Calculated properties

crystal & symmetry & case & measured & theory & result \\
\hline
Mg2GaSbN4 & I-4 & temperature: 300 & - & r2SCAN & κ$_L$,c(300 K) from DFT (r2SCAN) + phonon BTE 58.91 W/mK \\
B$_2$Ir$_2$Ta & Cc, monoclinic & - & - & r2SCAN & total magnetic moment per atom 0.00 Bohr magnetons per atom \\
N$_8$ScZr$_7$ & P$\bar{6}$m2, hexagonal & - & - & r²SCAN+rVV10 & median-to-maximum ratio of the plasma frequencies along the three principal axes 0.65; integrated solar absorptance A$_{sol}$ of an optically flat surface 55 %; T$_{vis}$ (daylight, 10 nm thick film) 58 %; negative of the ratio of the real to the imaginary part of the permittivity at 633 nm 0.00; optical reflectance for 633 nm light 36 %; polarization contrast in reflectance at 633 nm 21 points \\
Si$_6$TaV$_2$ & C222, orthorhombic & - & - & revTPSS & total magnetic moment per atom 0.00 Bohr magnetons per atom \\
Ba$_3$Br$_2$SiTe$_4$ & Cmc2$_1$, orthorhombic & - & - & r2SCAN & total magnetic moment per atom 0.00 Bohr magnetons per atom \\
Ba$_5$Pd$_4$S & Immm, orthorhombic & - & - & r2SCAN & density 6.00 g/cc; E$_{hull}$ (compound itself excluded from the hull) 33 meV atom⁻¹; cohesive energy E$_c$ 3.88 eV per atom; density of states at the Fermi level 0.12 per eV per atom \\
Fe$_4$RuSi$_5$ & R$\bar{3}$m, rhombohedral & spin-orbit: if heavy & - & anisotropic Eliashberg theory in r²SCAN & anisotropic Eliashberg Tc with the r2SCAN functional (incl. SOC correction, if any) 0.0 K \\
PrCu2Al3 & P6/mmm & - & - & r2SCAN & r2SCAN resistivity of a square wire of width 8 nm at room temperature 35.3 μΩ·cm \\
Mn2Co4AlSn & R-3m & (11-20) surface & - & r2SCAN & specific surface energy 1.99 J m-2 \\
GeLiS$_2$ & R$\bar{3}$m, rhombohedral & - & - & G₀W₀@r²SCAN & G0W0/r2SCAN relative band narrowing at E$_F$ 2 %; occupied bandwidth from G₀W₀ on top of r²SCAN 6.71 eV; G0W0 quasiparticle weight at the Fermi level (r2SCAN starting point) 0.67 \\
Ga3AlO6 & R-3 & - & - & Boltzmann equation in r²SCAN & Wigner coherence term as a fraction of the total lattice thermal conductivity at room temperature (r2SCAN, Boltzmann transport) 6.00 %; lattice thermal conductivity anisotropy ratio κ$_{max}$/κ$_{min}$ at room temperature (BTE, r2SCAN) 1.28; lowest directional κ$_L$ at room temperature (r2SCAN, phonon BTE) 11.47 W/mK; mean phonon Γ/ω at room temperature (r2SCAN BTE) 1.60 %; average κ$_L$ (r2SCAN, 300 K) 12.5 W/mK \\
IrRhS$_3$ & Pca2$_1$, orthorhombic & - & - & r²SCAN+rVV10 & density 8.31 g/cc; E$_{hull}$ (compound itself excluded from the hull) -1 meV atom⁻¹; cohesive energy E$_c$ 5.11 eV per atom \\
S$_2$SeTeW$_2$ & Cm, monoclinic & - & - & r²SCAN+rVV10 & shear modulus 33 GPa; Young modulus 82 GPa \\
Pb2UO2(PO4)2 & P-1 & (100) surface & - & r2SCAN & specific surface energy 0.41 J m-2 \\
yttrium monoaluminate & Pnma, orthorhombic & - & bulk modulus 192 GPa (isothermal equation of state from diffraction to 8.8 GPa) & r²SCAN, Reuss's bound at 300 K & B$_R$ (300 K, r2SCAN) 201.0 GPa \\
silicon monophosphide & P$\bar{3}$m1, trigonal & - & SiP (Cmc21): density 2.4 g/cm³ (powder) & r²SCAN+rVV10 & density 2.36 g/cc; E$_{hull}$ (compound itself excluded from the hull) 8 meV atom⁻¹; cohesive energy E$_c$ 4.35 eV per atom \\